Calculated properties

formula & symmetry & system & theory & remark & volume per atom [Å³ per atom] & experimental value \\
\hline
V$_2$Mn$_3$Al & Cmmm & - & DFT (r2SCAN) & doubtful & 13.7 & - \\
YAgCuZn & F-43m & - & DFT (r2SCAN) & - & 18.1 & - \\
Pb$_2$CdSnTe$_4$ & Imm2 & - & DFT (PBEsol) & - & 31.3 & - \\
C4H8N10O8 & P-1 & +1.6% biaxial strain in the (010) plane & rVV10 & - & 9.8 & unstrained C4H8N10O8 (P-1): volume = 9.79 Å³/atom (296 K, diffraction) \\
NbMoInC & P-3m1 & - & PET-OMAD-S (machine-learned potential) & - & 14.9 & - \\
He & Im-3m & - & PET-OMat-S+D3(BJ) (machine-learned potential) & - & 11.1 & - \\
Co$_2$Ga$_3$ & P-3m1 & under uniaxial strain of +1% in the [0001] direction & DFT (PBEsol) & - & 13.5 & - \\
RuZrTaN$_2$ & R3m & - & DFT (r2SCAN) & - & 12.4 & - \\
chalcopyrite ZnSnP2 & I-42d & +1% biaxial strain in the (110) plane & SG4 & - & 22.5 & - \\
Nb$_3$Ti$_2$Se$_7$Te$_3$ & P3m1 & - & rev-vdW-DF2 & - & 23.1 & - \\
NpSn$_3$ & P4/mmm & - & PET-OMat-S (machine-learned potential) & - & 25.3 & NpSn3 (Pm-3m): volume = 24.77 Å³/atom (diffraction) \\
PdNi$_3$Ge$_2$ & P4mm & - & DFT (PBEsol) & - & 12.7 & - \\
ordered Sn$_{1.5}$Si$_{1.5}$N$_4$ & C2 & under uniaxial strain of +1.5% in the [001] direction & PET-OMat-S+D3(BJ) (machine-learned potential) & - & 12.2 & - \\
ordered Ga$_{0.875}$Al$_{0.125}$Te$_{0.125}$Se$_{0.875}$ & P3m1 & under uniaxial strain of +0.5% in the [1-100] direction & rev-vdW-DF2 & - & 25.8 & - \\
In$_2$Ga$_5$P$_6$Sb & R3m & - & DFT (r2SCAN) & - & 22.9 & - \\
GeSi$_5$ & R32 & - & DFT (r2SCAN) & - & 20.5 & - \\
Hf2CoSi2 & C2/m & - & DFT (r2SCAN) & - & 15.3 & - \\
Zr$_2$AgNi$_3$In$_2$ & P-4m2 & - & WC & - & 16.2 & - \\
Y$_4$SeS$_4$ & C2/m & - & DFT (r2SCAN) & - & 24.4 & - \\
CdBi$_2$O$_4$ & C2/m & - & MACE-MPA-0 (machine-learned potential) & - & 17.0 & CdBi2O4 (I41/amd): volume = 17.49 Å³/atom (293 K, diffraction) \\
ordered TaNiAl$_{0.5}$In$_{0.5}$ & P-4m2 & - & r2SCAN+rVV10 & - & 16.5 & - \\
Pt4GeTe5 & R-3m & - & PET-OMat-S (machine-learned potential) & - & 22.5 & - \\
Ti$_2$Mo$_5$Co & Pmmm & under uniaxial strain of +3% in the [100] direction & DFT (r2SCAN) & - & 15.2 & - \\
AgC$_4$N$_3$ & Ima2 & (010)-plane biaxial strain: +1.6% & rev-vdW-DF2 & - & 15.3 & - \\
CdSnSTe & P4/mmm & - & DFT (PBEsol) & - & 25.6 & - \\
ordered Ta$_{0.5}$Nb$_{0.5}$C & P-3m1 & - & MACE-MPA-0 (machine-learned potential) & - & 13.1 & - \\
NbMo$_6$ & Fmmm & - & PET-OMAD-S (machine-learned potential) & - & 15.6 & - \\
Mn$_2$CoSi$_3$ & Cmmm & under uniaxial strain of +1.5% in the [100] direction & DFT (PBEsol) & - & 13.1 & - \\
TiPdCuIn & F-43m & - & DFT (r2SCAN) & - & 15.8 & - \\
CrB-type VB & Cmcm & - & DFT (r2SCAN) & - & 9.0 & volume = 9.43 Å³/atom (diffraction) \\
LuFeSi & Pnma & - & hybrid DFT (HSE06) & - & 15.7 & - \\
TaWCo$_4$ & P-3m1 & - & PET-OMat-S (machine-learned potential) & - & 12.4 & - \\